orthorhombic Cd₃TeSe₂ (Imm2, #44)
functional: r²SCAN
magnetic moment: 0.00 Bohr magnetons per atom

monoclinic Mg₄Al₃Cr₄SbS₁₆ (P2/m, #10), element: Sb
functional: r²SCAN, harmonic
one-dimensional root-mean-square displacement of antimony at 298 K from r2SCAN: 0.091 angstrom

trigonal Ag₂Hf(PO₄)₂ (P3̄, #147), non-spin-polarized
functional: r²SCANh
volume per atom: 14.4 Å³ per atom

cubic Sr₆Al₇O₁₆ (I4̄3d, #220)
functional: r²SCAN
magnetic moment: 0.00 Bohr magnetons per atom

rock-salt MnTe (Fm-3m)
functional: r²SCAN
largest site-resolved magnetic moment: 4.41 μ_B
μ_0M_s: 0.00 T
energy advantage of parallel spin alignment over the best alternative arrangement: -79 meV per magnetic atom
experiment: MnTe (P63/mmc): ordered moment = 4.35 μB (single crystal, for Mn, single-crystal neutron diffraction at 90 K)

hexagonal ScCu₃Al₂ (P6₃/mmc, #194)
functional: r²SCAN
average vacancy-set energy: 1.36 eV

monoclinic CuTa₃O₈ (P2₁/c, #14)
functional: DD-r²SCANH with spin-orbit coupling
calculated band gap E_g: 2.18 eV

rhombohedral titanium disulfide (TiS₂) (R3̄m, #166)
functional: r²SCAN+rVV10
volume per atom: 21.2 Å³ per atom
experiment: TiS2 (C2/m): volume = 39.12 Å³/atom (diffraction)

tetragonal AgCdInSe₃ (I4̄2d, #122)
functional: r²SCAN+rVV10
weighted surface energy of the Wulff shape: 0.49 J/m^2
largest {hkl} Wulff area fraction: 45 %
degree of flatness of the equilibrium particle shape: 1
elongation of the equilibrium crystal shape: 1.08
sphericity (Wulff construction): 0.926
E_form (5 nm NP): -0.461 eV atom⁻¹

Ba8ZrW16O51(TeO3)7 (Cm)
functional: r²SCAN
theoretical density: 6.60 g/cm³
E_compound − E_competing phases: 11 meV/atom
E_coh per atom: 5.91 eV atom⁻¹

orthorhombic YW₁₅Rh₄₈ (Fmm2, #42)
functional: GGA-PBEsol
E_form: -0.32 eV atom⁻¹

triclinic Cu₂GaAlSeS₃ (P1, #1)
functional: a search for surface states (r²SCAN)
remark: may differ on a face or cut of like energy
semilocal-DFT surface bandgap: 1.51 eV

orthorhombic Y₂ZrPd₃Al₃ (Amm2, #38)
functional: r²SCAN+rVV10
magnetic moment: 0.00 Bohr magnetons per atom

triclinic Zr₁₅VO₃₂ (P1, #1), (1 2̄ 2) slab
functional: r²SCAN+U
remark: with the H2O split
E_ads(H₂O) on a metal or metalloid ion: -1.47 eV
ΔΔE_ads(CO − H₂O) at a metal/metalloid ion site: 1.01 eV

monoclinic PbS₃ (P2₁/m, #11), start: r²SCAN
functional: GW (G0W0 from r²SCAN)
calculated band gap E_g: 0.83 eV

chalcopyrite lithium thioindate
functional: DD-r²SCANH with spin-orbit coupling
calculated band gap E_g: 4.00 eV
experiment: LiInS2 (Pna21): band gap = 3.56 eV (295 K, optical transmittance)

rhombohedral magnesium indium telluride (MgIn₂Te₄) (R3̄m, #166)
functional: rev-vdW-DF2
magnetic moment: 0.00 Bohr magnetons per atom

L12 CoPt₃
functional: r²SCAN with the RPA's correction
average vacancy-set energy with RPA correction: 2.12 eV

tetragonal ThRh₂Si₂ (I4/mmm, #139), (1 0 4) slab
functional: r²SCAN
surface energy γ: 1.67 J/m^2

cubic Mg₁₆CdAl₁₂ (I4̄3m, #217), (1 1 0) slab
functional: r²SCAN
surface energy γ: 0.71 J/m^2

orthorhombic Fe₃B₂ (Cmmm, #65), (1 1 1) slab, slab: large
functional: RPBE
ΔE_H (RPBE): -0.54 eV
CH₃ adsorption energy (RPBE): 0.43 eV
energy of adsorption of H minus that of CH₃ using the Hammer–Hansen–Nørskov revised PBE (RPBE) functional: -0.98 eV

tetragonal AgIn₃Sb₂Te₂ (P4̄m2, #115), neutral vacancy on the silver sublattice (V(Ag))
functional: r²SCAN+rVV10
change in net spin moment caused by a single vacancy: 0.00 μ_B

monoclinic AgGe₃Te₄ (Pm, #6), (1 0 1̄) slab
functional: r²SCAN
remark: on the GeTe side of (10−1), next to Ge and Te
r²SCAN barrier height E_b for dissociative chemisorption of gaseous H₂: 1.017 eV
adsorption energy ΔE_ads of H₂ dissociated into neighboring fragments, calculated with r2SCAN: 0.54 eV
TS energy for H₂ bond scission calculated with the r2SCAN meta-GGA: 1.02 eV

hexagonal YPt₂In (P6₃/mmc, #194), (202̄3) slab
functional: r²SCAN
surface energy γ: 1.33 J/m^2